Computed values

[HSE06+D3(BJ)] InSnS in R-3m: electronic DOS in a window of about ±0.2 eV centered on the Fermi energy = 0.073 states/eV per atom
[DFT (PBEsol)] C15 Co2Nb: electronic DOS in a window of about ±0.2 eV centered on the Fermi energy = 1.573 states/eV per atom, isotropic shear modulus μ (Hill approximation) = 130.3 GPa, E_VRH = 335.0 GPa, elastic modulus C11 = 402.1 GPa, elastic modulus C12 = 189.8 GPa, elastic modulus C44 = 149.3 GPa; vs observed: Young's modulus 290 GPa (nanoindentation)
[DFT (r2SCAN)] CdHgS4Sn2 in P2/m: electronic DOS in a window of about ±0.2 eV centered on the Fermi energy = 0.159 states/eV per atom
[hybrid DFT (HSE06)] Ge3NiPt2 in R3m: electronic DOS in a window of about ±0.2 eV centered on the Fermi energy = 0.378 states/eV per atom
[v2-sregTM] Hf2Se4Te2V in C2/m, external pressure of 6 GPa: electronic DOS in a window of about ±0.2 eV centered on the Fermi energy = 0.359 states/eV per atom, spin polarization near the Fermi level = 51.52 %, highest spin magnetic moment among all atomic sites = 1.462 μB
[DFT (PBEsol)] AsCu3Te4 in I-42m, constrained to the Cu3SbTe4 lattice: electronic DOS in a window of about ±0.2 eV centered on the Fermi energy = 0.433 states/eV per atom
[OFR2] Zr4N3 in Cmmm, -1.2% biaxial strain in the (001) plane: electronic DOS in a window of about ±0.2 eV centered on the Fermi energy = 0.389 states/eV per atom
[DFT (r2SCAN)] Ba2MnSeO6 in P4/mmm, on the lattice of Ba2MnTeO6: electronic DOS in a window of about ±0.2 eV centered on the Fermi energy = 0.115 states/eV per atom, spin polarization near the Fermi level = 19.97 %, highest spin magnetic moment among all atomic sites = 3.519 μB
[v2-sregTM] Mn5Pd in Amm2, constrained to the Mn5Co lattice: electronic DOS in a window of about ±0.2 eV centered on the Fermi energy = 1.139 states/eV per atom
[hybrid DFT (HSE06)] SnTe4W in Cm: electronic DOS in a window of about ±0.2 eV centered on the Fermi energy = 0.372 states/eV per atom
[rMS-RPBEl] Pt2SiY in P63/mmc: electronic DOS in a window of about ±0.2 eV centered on the Fermi energy = 0.402 states/eV per atom
[DFT (r2SCAN)] Ta4Pd3Au in Pm: electronic DOS in a window of about ±0.2 eV centered on the Fermi energy = 0.643 states/eV per atom